Calculated properties

| Crystal | Space group | System | Method | Remark | Result | expt. |
|---|---|---|---|---|---|---|
| monoclinic YNbO4 | - | S-on-O substitution (3-fold site), sublattice concentration 1/16 | r2SCAN+rVV10 | - | calculated widest gap near the Fermi level 2.883 eV; calculated gap between filled and empty levels 2.883 eV | undoped YNbO4 (C2/c): band gap = 4.4 eV (transmittance) |
| NaCuZrTe3 | Pnma | Se-on-Te substitution (next to 2 Na and 3 Zr), sublattice concentration 1/24 | hybrid DFT (HSE06) | - | calculated widest gap near the Fermi level 0.586 eV; calculated gap between filled and empty levels 0.586 eV | - |
| Mn2Cl2BrI | Cm | neutral Br-on-I antisite, 24-site supercell | DD-RSH-CAM | - | calculated widest gap near the Fermi level 4.610 eV; calculated gap between filled and empty levels 4.610 eV; net spin moment of the cell 0.000 μB; largest spin moment on one atom 4.719 μB | - |
| Na2WO4 | I41/amd | - | LAK | - | calculated widest gap near the Fermi level 5.755 eV; calculated gap between filled and empty levels 5.755 eV | - |
| CdZn3S3Se | P3m1 | neutral Zn-on-Cd antisite (next to 4 S), 48-site supercell | hybrid DFT (HSE06) | - | calculated widest gap near the Fermi level 1.780 eV; calculated gap between filled and empty levels 1.780 eV | - |
| 1T-TiS2 | - | Br-on-S substitution, doped with 12.5% bromine | HSE06+D3(BJ) | - | calculated widest gap near the Fermi level 0.434 eV | undoped TiS2 (P-3m1): band gap = 0.2 eV (approximate, degenerate semiconductor) |
| KCaAs | P4/nmm | neutral K self-interstitial, 24-site supercell | DFT-LDA | - | calculated widest gap near the Fermi level 1.197 eV; calculated gap between filled and empty levels 0.000 eV | - |
| Rb5AuO2Po | P4/mmm | neutral Rb-on-Au antisite, 36-atom cell | DFT (r2SCAN) | - | calculated widest gap near the Fermi level 0.732 eV; calculated gap between filled and empty levels 0.732 eV | - |
| Ruddlesden–Popper Sr3Ti2O7 | I4/mmm | Hf-on-Sr substitution (9-fold site), doped with 8.33% hafnium | DD-r2SCANH | doubtful: the moment doesn't fit the electron count, so bands are partly filled on this k-mesh | calculated widest gap near the Fermi level 3.890 eV; calculated gap between filled and empty levels 0.000 eV; net spin moment of the cell 1 μB; largest spin moment on one atom 0.197 μB | undoped Sr3Ti2O7 (I4/mmm): band gap = 3.22 eV (powder, photoelectrochemical photocurrent spectrum) |
| Ga7N2P5 | I-4m2 | Cd substituting for Ga (site 4 of 4), 7.14% Cd | hybrid DFT (HSE06) | - | calculated widest gap near the Fermi level 0.634 eV; calculated gap between filled and empty levels 0.000 eV | - |
| La3Si2N3O4 | I-4m2 | - | DFT (PBEsol) | - | calculated widest gap near the Fermi level 1.111 eV; calculated gap between filled and empty levels 1.111 eV | - |
| SnGeTe2 | Fdd2 | neutral Ge vacancy, 32-atom cell | DFT (PBEsol) | - | calculated widest gap near the Fermi level 0.219 eV; calculated gap between filled and empty levels 0.000 eV | - |
| Pb3Cd5S6Te2 | Cm | neutral Pb vacancy (next to 1 S and 3 Te), 32-site supercell | DFT (r2SCAN) | - | calculated widest gap near the Fermi level 0.977 eV; calculated gap between filled and empty levels 0.977 eV | - |
| HfSTe | P21/m | neutral S self-interstitial, 24-site supercell | HSE06+D3(BJ) | - | calculated widest gap near the Fermi level 0.705 eV; calculated gap between filled and empty levels 0.705 eV | - |
| MgC2 | P42/mnm | Be-on-Mg substitution, doped with 6.25% beryllium | TASK | doubtful: the cell's symmetry or starting geometry may have kept it from a lower structure | calculated widest gap near the Fermi level 3.204 eV; calculated gap between filled and empty levels 3.204 eV | - |
| LaVO4 | P21/c | Ti substituting for La, 1 in 4 | hybrid DFT (HSE06) | doubtful | calculated widest gap near the Fermi level 2.364 eV | undoped LaVO4 (monoclinic monazite, P21/c): band gap = 3.5 eV (powder) |
| Al2B4PAs5 | Cm | - | MN12-SX | - | calculated widest gap near the Fermi level 1.244 eV; calculated gap between filled and empty levels 1.244 eV | - |
| K5LiSb2 | R-3m | Mg-on-Li substitution, sublattice concentration 1/4 | hybrid DFT (HSE06) | - | calculated widest gap near the Fermi level 0.691 eV; largest spin moment on one atom 0.026 μB | - |
| Sr2ZnNSb | P21/m | neutral Sr-on-Zn antisite, 30-site supercell | DFT (r2SCAN) | - | calculated widest gap near the Fermi level 0.633 eV; calculated gap between filled and empty levels 0.633 eV | - |
| Ga2Al3As4Sb | Imm2 | - | SCAN+rVV10 | - | calculated widest gap near the Fermi level 0.994 eV; calculated gap between filled and empty levels 0.994 eV | - |
| Cd4HgZnTe6 | Cm | neutral Te vacancy (site 1 of 6), 36-atom cell | BLYP | - | calculated widest gap near the Fermi level 0.686 eV; calculated gap between filled and empty levels 0.686 eV | - |
| Cs4Cl3Br | Pm-3m | neutral Cl vacancy, 32-site supercell | GW (G0W0 from r2SCAN) | - | calculated widest gap near the Fermi level 4.580 eV; calculated gap between filled and empty levels 1.873 eV | - |
| spinel GeCu2O4 | I41/amd | In-on-Cu substitution, sublattice concentration 1/8 | hybrid DFT (HSE06) | doubtful: the moment doesn't fit the electron count, so bands are partly filled on this k-mesh | calculated widest gap near the Fermi level 2.835 eV; calculated gap between filled and empty levels 0.000 eV; net spin moment of the cell 0.750 μB; largest spin moment on one atom 0.770 μB | - |
| YTlSeTe | P-6m2 | - | hybrid DFT (HSE06) | - | calculated widest gap near the Fermi level 1.445 eV; calculated gap between filled and empty levels 1.445 eV | - |
| Cs2Ni3S4 | P63/mmc | Se-on-S substitution (site 1 of 2), sublattice concentration 1/16 | r2SCAN+rVV10 | - | calculated widest gap near the Fermi level 1.014 eV; calculated gap between filled and empty levels 1.014 eV | - |
| Ba3NiGe2O8 | P-3m1 | - | DFT (r2SCAN) | doubtful | calculated widest gap near the Fermi level 2.772 eV | - |
| BaCO3 | Ama2 | La-on-Ba substitution, sublattice concentration 1/6 | optB86b-vdW | - | calculated widest gap near the Fermi level 3.902 eV; calculated gap between filled and empty levels 0.000 eV | - |
| CaF2 | Fm-3m | Cr-on-Ca substitution, sublattice concentration 1/8 | DFT (PBEsol) | doubtful | calculated widest gap near the Fermi level 3.462 eV | undoped CaF2 (Fm-3m): band gap = 12.6 eV |
| Li2MgTiO4 | I-4m2 | neutral Li self-interstitial, 40-site supercell | B3LYP | - | calculated widest gap near the Fermi level 3.170 eV; calculated gap between filled and empty levels 0.000 eV | - |
| SrCuTeF | P4/nmm | Sb-on-Te substitution, sublattice concentration 1/8 | HISS | - | calculated widest gap near the Fermi level 2.213 eV; calculated gap between filled and empty levels 0.000 eV; largest spin moment on one atom 0.192 μB | - |
| Y3In3TiS8 | R-3m | neutral H interstitial, 30-site supercell | hybrid DFT (HSE06) | - | calculated widest gap near the Fermi level 0.484 eV; calculated gap between filled and empty levels 0.000 eV | - |
| In2Ga4P5As | R3 | Ge-on-P substitution (next to 4 Ga), sublattice concentration 1/10 | DFT (r2SCAN) | - | calculated widest gap near the Fermi level 1.055 eV; calculated gap between filled and empty levels 0.000 eV | - |